First-principles data

With HSE06, we obtain for α-eucryptite (LiAlSiO4) [R3] a volume per atom of 11.3 Å3/atom. In experiments on it, the volume is 11.38 Å³/atom (diffraction).
Calculations on Cr2P2O7 [C2/m] (compare: mixture) with PBE against the same mixture yield a formation energy from competing phases (GGA-PBE) of 93 meV per atom.
Calculations on CaTaF7 [Pmmn] with HSE06 yield a net magnetization of 0.00 μ_B/atom.
Calculations on PaFe4P12 [Im-3] with r2SCAN yield a net magnetization of 0.06 μ_B/atom.
With r2SCAN, we obtain for KLa2V3O9 [C2/m] a net magnetization of 0.00 μ_B/atom.
Calculations on SbSCl [Pm] with HSE06 yield a calculated minimum direct band gap of 2.70 eV.
Calculations on Ga2BiSb [R3m] with PBE yield a mass density of 6.15 g cm⁻³, an energy relative to competing phases of 11 meV per atom, a cohesive energy of the solid of 2.69 eV atom⁻¹ and an electronic DOS g(EF) of 0.052 per eV per atom.
With r2SCAN+U, we obtain for Cs3CoF6 [I4/m] a net magnetization of 0.00 μ_B/atom.
Calculations on CaAlSn [P63/mmc] with r2SCAN yield a shear modulus of 33.6 GPa and a tensile modulus of 81 GPa.
Calculations on CsCoAlO4 [Pna21] with r2SCAN yield a net magnetization of 0.00 μ_B/atom.
Calculations on Cs3As [I4/mcm] with r2SCAN+rVV10 yield a formation energy per atom of -0.35 eV atom⁻¹.
Calculations on (C3H10N)(BF4) [P21/m] with diffusion Monte Carlo on cohesion (with LDA's fixed nodes) yield a cohesive energy E_coh from diffusion quantum Monte Carlo of 4.27 eV atom⁻¹.